First-principles data

Compound, Symmetry, System, Theory, Remark, Highest zone-center phonon frequency [cm⁻¹], expt.
TaTeSe, -, "nanosheet, same cell size and shape as MoTeSe", MACE-MPA-0 (machine-learned potential), without LO-TO splitting, 242, -
cadmoselite (CdSe), -, "+2.25% shear, axes [11-20] and [1-100]", DFT-LDA, without LO-TO splitting, 193, -
AlIn3O6, R3, -, DFT (PBE), without LO-TO splitting, 607, -
rock-salt NbC, -, -, r2SCAN meta-GGA, without LO-TO splitting, 511, "zone-centre TO phonon 17 THz, or 567 cm⁻¹ (zone-centre optical mode, TO and LO not distinguished)"
Tm, P63/mmc, -, r2SCAN meta-GGA, without LO-TO splitting, 85, -
TiS, P-6m2, -, DFT (PBEsol), without LO-TO splitting, 388, -
inverse perovskite InLa3N, -, -3% (001) biaxial strain, DFT (PBEsol), without LO-TO splitting, 367, -
SnTiCa2O6, P4/mmm, -, SevenNet-l3i5+D3(BJ) (machine-learned potential), without LO-TO splitting, 814, -
WMoO4, Cmmm, -, r2SCAN meta-GGA, without LO-TO splitting, 723, -
AgZr3, Pm-3m, -1% (001) biaxial strain, DFT (PBEsol), without LO-TO splitting, 201, -
InSbPAs, Pmm2, -, DFT (PBE), doubtful: it relaxed to a cell whose proportions differ from the given one's by over 8%; without LO-TO splitting, 238, -
high cristobalite (SiO2), -, -2.4% uniaxial strain parallel to [111], DFT-LDA, without LO-TO splitting, 1214, unstrained SiO2 (P42/mnm): highest zone-centre phonon 966.2 cm⁻¹ (Raman)